{"compound": "Sc₃TiSn₂N₂", "space_group": "P3m1", "system": "(0001) biaxial strain, ε = -1.6%", "method": "DFT-r2SCAN", "volume [Å³/atom]": 15.8}
{"compound": "TaNb₂MoS₈", "space_group": "Pmm2", "method": "rev-vdW-DF2", "volume [Å³/atom]": 19.0}
{"compound": "orthorhombic ZnGeN2", "space_group": "Pna21", "method": "WC", "volume [Å³/atom]": 11.5, "expt.": "volume 11.40 Å³/atom (diffraction)"}
{"compound": "SiGe₇", "space_group": "P4̄m2", "system": "-1.5% uniaxial strain parallel to [001]", "method": "GFN1-xTB (tight binding)", "volume [Å³/atom]": 23.9}
{"compound": "Ag₂ClI", "space_group": "P3m1", "system": "+1% uniaxial strain parallel to [112̄0]", "method": "PET-OMAD-S (machine-learned potential)", "volume [Å³/atom]": 29.5}
{"compound": "LuB12", "space_group": "Fm-3m", "method": "DFT-r2SCAN", "volume [Å³/atom]": 7.9}
{"compound": "VTiTaGe₃", "space_group": "Imm2", "method": "optB88-vdW", "volume [Å³/atom]": 17.4}
{"compound": "NaBe₄Sb₃", "space_group": "R3̄m", "method": "DFT-PBEsol", "volume [Å³/atom]": 19.9}